Calculated properties

Compound; Space group; Case; Functional; Remark; Result; expt.
Co4Pt2TiNiAl8; Imm2; +3% biaxial strain in the (001) plane; DFT (PBE); -; "lattice constant a 6.758 Å; lattice constant b 8.214 Å; lattice constant c 7.805 Å; density 7.269 g/cm³; mean distance to the nearest neighbour 2.513 Å; shortest distance from Ni to its first shell of neighbours 2.414 Å"; -
ordered Si0.5Ge0.5; #8; -; Tersoff (force field); -; volume 21.3 Å³/atom; -
CdSiMoO6; #149; +3.6% strain along [1-100], no Poisson relaxation; DFT (PBEsol); -; calculated smallest direct gap 2.020 eV; -
Au; Fm-3m; -; revTPSS; -; volume 17.0 Å³/atom; volume 16.88 Å³/atom (293 K, diffraction)
hcp copper; -; -; SevenNet-l3i5 (machine-learned potential); -; lowest optical phonon at the zone centre (negative if imaginary) 99.31 cm⁻¹; -
Al2NP; #156; external pressure of 4.5 GPa; HSEsol; -; calculated band gap 0.20 eV; -
KLiNb2O6; R3m; -0.8% biaxial strain in the (0001) plane; DFT (r2SCAN); -; volume 15.3 Å³/atom; -
ordered Ge0.25Si0.75; #63; -; DFT (PBEsol); -; calculated smallest direct gap 0.437 eV; -
Mg2HfGeO6; #146; -; SevenNet-0 (machine-learned potential); -; bulk modulus 147 GPa; -
antiperovskite Sc3InB; Pm-3m; -; CHGNet 0.3.0 (machine-learned potential); -; volume 20.3 Å³/atom; volume 18.96 Å³/atom (diffraction)
Mg7V intermetallic; #225; -; WC; not the ground state; net magnetic moment 0.34 μB/atom; -
barium lead zirconium oxide BaPbZr2O6; #123; +1.6% strain along [001], no Poisson relaxation; HSE06@PBE; -; calculated smallest direct gap 4.731 eV; -